Calculated properties

Within DFT (LDA), NiAs-type iron monotelluride (uniaxial [0001] strain of +0.5%) (remark: doubtful) is found to have an energy relative to the unstrained cell of 0.288 meV/atom and a uniaxial stress, positive in tension of 0.743 GPa.
Within PBE+U, CuNiNbO4 (P4122) is found to have a lattice constant a of 6.199 Å and a lattice constant c of 9.306 Å.
Within DFT-PBEsol, Pt2TlZn (P4/mmm) is found to have a density of states within about 0.2 eV of the Fermi level of 0.452 states/eV per atom and a mean Fermi velocity of 5.306 10⁵ m/s.
Within PET-OMat-S (machine-learned potential), HfSiO4 (P-4m2) (at 5 GPa) is found to have a volume of 10.0 Å³ per atom. When HfSiO4 (I41/amd) at ambient pressure is measured, the volume is 10.73 Å³/atom (diffraction).
Within DFT-PBE, half-Heusler LuNiBi (biaxially strained by -1.5% in the (001) plane) is found to have a lowest optical phonon at the zone centre (negative if imaginary) of 120.2 cm⁻¹.
Ag2 Ba2 P1 Sb1 (P6̄m2) (at the lattice parameters of Ba₂Ag₂PAs) was studied in optB88-vdW, where its computed band gap equals 0.00 eV.
Within MACE-MPA-0 (machine-learned potential), Mo1 N4 Nb1 Ti2 (P4/mmm) is found to have a bulk modulus of 261 GPa.
Li1 P1 Se2 (Cc) (biaxially strained by +0.8% in the (100) plane) was studied in DFT-PBE, where its longest distance from P to its first shell of neighbours equals 2.374 Å and its strain normal to the (100) plane equals -0.242 %.